DFT (PBEsol) gives a thin (110)-oriented layer of NiFe (about 10 Å thick ({110} on the underlying cubic axes), with Mn for the outermost Fe) a mean distance to the nearest neighbour of 2.426 Å, a height between the outermost atoms of 8.870 Å and a distance from a replaced site to the nearest atom of the rest of the film of 2.488 Å.
PET-OMAD-S (machine-learned potential) predicts that Hf4Ru3Ir (space group No. 139) has an energy of formation of -0.80 eV per atom.
hybrid DFT (HSE06) predicts that S substituting for N in Ti4InGeN2 (space group P-6m2) (1 in 8) (remark: doubtful: it includes the strain energy of another functional's geometry) has a substitution energy of 2.35 eV.
PET-OMAD-S (machine-learned potential) gives Na2CuCaYS4 (space group P-42m) a bulk modulus of 51 GPa.
hybrid DFT (HSE06) gives the (100) surface of La6PtZn5 (space group Cmmm) (7.8 Å film) a work function of 3.08 eV.
hybrid DFT (HSE06) gives a (1 0 0) slab of La2SnO5 (space group No. 55) (9.8 Å film) a surface energy of 0.73 J/m².
DFT (LDA) gives tin incorporated on the hafnium sublattice (site 4 of 5) in Hf5TiNbN7 (space group No. 160) (20% Sn) a density of states within about 0.4 eV of the Fermi level of 0.269 states/eV per atom.
optB88-vdW gives Sn substituting for As in LaAsO4 (space group I41/a) (1 in 4) a net spin moment of the cell of 1 μB and a largest spin moment on one atom of 0.111 μB.
DFT (r2SCAN) predicts that a (0 0 1) slab of Sr2AlO4 (space group No. 139) (6.2 Å film) has a mean distance to the nearest neighbour of 2.100 Å, a distance between the film's outermost nuclei of 3.847 Å and a shortest distance between two atoms of 1.893 Å.
SOGGA predicts that Sc3Fe4Ge2Si2 (space group No. 71) (remark: not the ground state) has a density of states within about 0.4 eV of the Fermi level of 0.901 states/eV per atom, a spin polarisation near the Fermi level of -36.67 % and a largest spin moment on one atom of 1.555 μB.
hybrid DFT (HSE06) predicts that a (11-20) slab of CoAuAgSn2 (space group No. 156) (6.5 Å film) (remark: doubtful: the cells may differ in a second way, such as a distortion that only some of them made, so their differences needn't come from the stated change) has a work function of 4.37 eV.
rev-vdW-DF2 gives W8Mo (space group No. 139) a density of states within about 0.2 eV of the Fermi level of 0.479 states/eV per atom.
hybrid DFT (HSE06) predicts that a (11-20) slab of LaLuO3 (lanthanum lutetium oxide) (space group No. 156) (7.5 Å film) has a theoretical smallest direct gap of 4.149 eV. When LaLuO3 (Pnma) is measured, the optical gap is 5.6 eV (at an unstated temperature, on a single crystal).
hybrid DFT (HSE06) predicts that ruthenium incorporated on the tellurium sublattice in alpha-tellurium dioxide (1 in 8) (remark: doubtful: differences from other cells or methods may come from unequal k-meshes, smearings or other settings) has a largest spin moment on one atom of 1.326 μB.
N12 gives N substituting for O (4-fold site) in Ti3O4 (space group I4/mmm) (1 in 20) (remark: doubtful: it includes the strain energy of another functional's geometry) a substitution energy of 2.51 eV.
DFT (r2SCAN) predicts that a (1 0 0) slab of copper molybdate-III (13.9 Å film) (remark: not the ground state) has an electron affinity of 5.02 eV.
DFT (r2SCAN) predicts that Sr3CaIr2Rh6 (space group R3m) has a volume of 18.7 Å³ per atom.
PET-OMat-S (machine-learned potential) predicts that La3Ir3Ga2 (space group No. 63) has a lowest optical phonon at the zone centre (negative if imaginary) of 30.07 cm⁻¹.
DFT (r2SCAN) gives neutral cobalt on the rhodium site in CaRhCoP2 (space group No. 119) (25-atom cell) a mean outward shift of the defect site's first shell of neighbours of -0.101 Å and a largest shift of a host atom of 0.101 Å.
SevenNet-0 (machine-learned potential) predicts that In5GaP6 (space group No. 5) (remark: without LO-TO splitting) has a top optical phonon of 337 cm⁻¹.
r²SCAN+rVV10 gives a neutral native iron interstitial in Ti3Fe (space group No. 63) (24-atom cell, Fe-rich) (remark: doubtful: it includes the strain energy of another functional's geometry) a defect formation energy of 1.48 eV.
DFT (LDA) predicts that BaMg6AgAu3 (space group No. 38) (remark: doubtful: it includes the strain energy of another functional's geometry) has an energy of mixing from BaMg6Ag4 and BaMg6Au4 in the P-6m2 structure of -4.989 meV/atom.
hybrid DFT (HSE06) gives sulfur incorporated on the oxygen sublattice (site 2 of 3) in La2YLuO6 (space group No. 14) (8.33% S) a lattice constant a of 5.966 Å, a lattice constant b of 6.197 Å, a lattice constant c of 10.39 Å, a mean distance from the doped site to its 3 nearest neighbours of 2.640 Å and a change in volume per atom of 5.519 %.
DFT (r2SCAN) gives Ag substituting for Y in scheelite-type YVO4 (space group I41/a) (1 in 4) a substitution energy of 12.19 eV.
B3LYP gives RbAgO2 (space group No. 15) a theoretical widest gap near the Fermi level of 3.123 eV and a theoretical gap between filled and empty levels of 3.123 eV.
hybrid DFT (HSE06) gives a thin (010)-oriented layer of LaRu2B2 (about 9 Å thick) a density of states within about 0.2 eV of the Fermi level of 0.354 states/eV per atom.
DFT (r2SCAN) predicts that a (0 1 0) slab of Cd2HgTe3 (space group No. 9) (13.8 Å film) has an electron affinity of 4.20 eV.
optB88-vdW predicts that a (1 1 0) slab of Ti3Mo (space group No. 74) (6.8 Å film) has a density of states within about 0.2 eV of the Fermi level of 1.559 states/eV per atom.
HISS predicts that a (11-20) slab of HfZrC (space group No. 156) (6.5 Å film) has a work function of 3.23 eV.
PET-OMat-S (machine-learned potential) gives a (1 0 0) slab of IrPt8 (space group No. 139) (8.3 Å film) a surface energy of 1.90 J/m².
mBEEF gives phosphorus incorporated on the antimony sublattice in Ga4N2AsSb (space group No. 115) (1 in 4) (remark: doubtful) a density of states within about 0.4 eV of the Fermi level of 0.120 states/eV per atom.
DFT (PBEsol) predicts that a (0 0 1) slab of B20 manganese monosilicide (space group No. 198) (8.9 Å film) has a surface energy of 2.47 J/m².